Calculated properties

FePI (space group No. 31), uniaxial strain ε = -1% along [010] / DFT-PBEsol (remark: without LO-TO splitting) / highest Γ-point phonon frequency 397 cm^-1
Ir11Ni (space group No. 187), under an applied pressure of 4 GPa / DFT-PBE (remark: without LO-TO splitting) / highest Γ-point phonon frequency 253 cm^-1
CuAlSiSe4 (space group I-4) / DFT-PBE (remark: without LO-TO splitting) / highest Γ-point phonon frequency 398 cm^-1
InSbSe2Te (space group No. 160) / PET-MAD-S 1.6+D3(BJ) (machine-learned potential) (remark: without LO-TO splitting) / highest Γ-point phonon frequency 198 cm^-1
B2 ScRu (space group No. 221), (111) in-plane biaxial strain of +3%, no out-of-plane cell relaxation / DFT-PBEsol (remark: without LO-TO splitting) / highest Γ-point phonon frequency 206 cm^-1
alpha-Ga, (001) in-plane biaxial strain of -4.5%, no out-of-plane cell relaxation / PET-OMAD-S (machine-learned potential) (remark: without LO-TO splitting) / highest Γ-point phonon frequency 272 cm^-1; vs lab value: unstrained Ga (Cmce): highest zone-centre phonon = 246 cm⁻¹ (Raman scattering)
GeSb2S4 (space group No. 119) / PET-OMat-S (machine-learned potential) (remark: without LO-TO splitting) / highest Γ-point phonon frequency 221 cm^-1
rutile IrO2, (001) in-plane biaxial strain of +1.5%, no out-of-plane cell relaxation / vdW-DF-C09 (remark: without LO-TO splitting) / highest Γ-point phonon frequency 721 cm^-1; vs lab value: unstrained IrO2 (rutile, P42/mnm): highest zone-centre phonon = 752 cm⁻¹ (A1g, highest of Raman-active modes only, Raman scattering)
ZrTiO4 (space group No. 119) / DFT-PBEsol (remark: without LO-TO splitting) / highest Γ-point phonon frequency 660 cm^-1; vs lab value: ZrTiO4 (zirconium titanate, Zr/Ti disordered, Pbcn): highest zone-centre phonon = 790 cm⁻¹ (powder, Raman spectroscopy)
ZrSiN2O (space group No. 9), keeping the GeSiN2O lattice / DFT-PBEsol (remark: without LO-TO splitting) / highest Γ-point phonon frequency 1223 cm^-1
Ti2Nb3MoN6 (space group Cm) / PET-OMat-S (machine-learned potential) (remark: without LO-TO splitting) / highest Γ-point phonon frequency 610 cm^-1
2H-SnS2 (space group P-3m1), +2% biaxial strain in the (0001) plane / PBE+D3(BJ) (remark: without LO-TO splitting) / highest Γ-point phonon frequency 319 cm^-1; vs lab value: unstrained SnS2 (P-3m1): highest zone-centre phonon = 339 cm⁻¹ (single crystal, room-temperature far-infrared reflectivity)